{"formula": "CsCl-type IrAl", "xc": "rev-vdW-DF2", "remark": "doubtful", "N(E) within ~0.2 eV of E_F [states/eV per atom]": 0.285}
{"formula": "sinoite (disilicon dinitride oxide)", "case": "(001) biaxial strain, ε = -1.6%", "xc": "r²SCAN", "V/N [Å³/atom]": 12, "observed": "unstrained Si2N2O (Cmc21): volume = 11.70 Å³/atom (diffraction)"}
{"formula": "HfZrN2", "sg": "P3m1", "xc": "MACE-MPA-0 (machine-learned potential)", "V/N [Å³/atom]": 12}
{"formula": "tetragonal ordered InCl0.75Br0.25", "sg": "P4/mmm, no. 123", "case": "at 3 gigapascals", "xc": "GGA-PBEsol", "volume change [%]": -7.938}
{"formula": "BaPtGe", "sg": "P-6m2", "xc": "GGA-PBEsol", "volumetric mass density [g/cc]": 8.740, "mean NN distance [Å]": 2.806, "length of lattice vector a [Å]": 4.298, "unit-cell edge length c [Å]": 4.810, "average nearest-neighbor distance at the 3-coordinate Ge site [Å]": 2.481}
{"formula": "cubic SrCd3Se4", "sg": "Pm-3m, no. 221", "xc": "GGA-PBE", "V/N [Å³/atom]": 26}
{"formula": "orthorhombic Cr2MoO9", "sg": "Cmmm, no. 65", "xc": "GGA-PBE", "V/N [Å³/atom]": 14}
{"formula": "tetragonal Ba3HfSn2O9", "sg": "P4/mmm, no. 123", "case": "[110] axis strained uniaxially by -0.5%", "xc": "GGA-PBEsol", "reciprocal of the direction-averaged inverse hole effective mass [mₑ]": 1.778, "strain energy [meV atom⁻¹]": 0.318, "uniaxial tensile stress (negative in compression) [GPa]": -1.223}